* NbO (Pm-3m), +1% uniaxial strain along [111]: OFR2 density of states N(E) averaged over approximately EF ± 0.2 eV 0.364 states/eV per atom, E_strain 1.064 meV per atom, uniaxial stress (tension positive) 2.952 GPa
* RhCaSi3 (I4mm, No. 107), on the lattice of CaRhGe3: DFT (r2SCAN) density of states N(E) averaged over approximately EF ± 0.2 eV 0.380 states/eV per atom, direction-averaged Drude plasma frequency 4.301 eV, unscreened plasma energy in the basal plane 4.093 eV, bare c-axis plasma frequency ωp,c 4.688 eV, product of resistivity and electron mean free path, averaged over directions 16.88 10⁻¹⁶ Ω m², basal-plane ρλ 18.76 10⁻¹⁶ Ω m²
* NiCu4 (I4/m), +1.2% biaxial strain in the (001) plane: hybrid DFT (HSE06) density of states N(E) averaged over approximately EF ± 0.2 eV 0.291 states/eV per atom, E_strain 1.588 meV per atom, mean biaxial stress (tension positive) 1.817 GPa
* PbIn2Br2I2 (C2/m, No. 12): M05 calculated band gap 3.01 eV
* CdMgSTe (R3m, No. 160): hybrid DFT (HSE06) calculated band gap 1.59 eV
* SnO2 (I-4): hybrid DFT (HSE06) calculated band gap 4.00 eV; vs experiment: SnO2 (P42/mnm): band gap = 3.5 eV (approximate)
* AuInSTe (I212121): DFT (r2SCAN) theoretical density 6.884 g cm⁻³, avg. NN distance rNN 2.584 Å, a 6.089 Å, b lattice parameter 6.114 Å, lattice parameter c 12.22 Å, ⟨d⟩ from the Au site to its 4 NNs 2.641 Å
* CaCu2Ag2 (I4/mmm): DFT (r2SCAN) ρ × λ parallel to the c axis 11.85 10⁻¹⁶ Ω m²
* Zn2HgMgS4 (R3m, No. 160): r2SCAN0+SOC calculated minimum direct band gap 2.914 eV
* TiZrBa2N4 (P4mm, No. 99): vdW-DF-cx average volume per atom 16.8 Å³ per atom
* Ga3PtTa2 (R-3m, No. 166): optB88-vdW (remark: doubtful: it includes the strain energy of another functional's geometry) formation energy from the elements -0.27 eV per atom
* RuPbTeO6 (P312, No. 149), -1% biaxial strain in the (0001) plane: DFT-PBEsol net magnetic moment μ 0.22 μB/atom
* SnSi2Ge2O9 (C2, No. 5): DFT (r2SCAN) theoretical density 4.589 g cm⁻³, avg. NN distance rNN 1.712 Å, a 7.258 Å, b lattice parameter 11.36 Å, lattice parameter c 4.497 Å, angle between the a and c axes of the conventional cell 115.1 deg
* LaMg2 (Fd-3m, No. 227): DFT-PBEsol (remark: doubtful) density of states N(E) averaged over approximately EF ± 0.2 eV 0.965 states/eV per atom
* BiMgK (P4/nmm, No. 129), at 4 GPa: hybrid DFT (HSE06) calculated band gap 1.45 eV; vs experiment: BiMgK (P4/nmm) at ambient pressure: band gap = 0.02 eV (single crystal, 5.2 K, scanning tunnelling spectroscopy)
* Au5GeSb (P4/mmm, No. 123): hybrid DFT (HSE06) density of states N(E) averaged over approximately EF ± 0.2 eV 0.239 states/eV per atom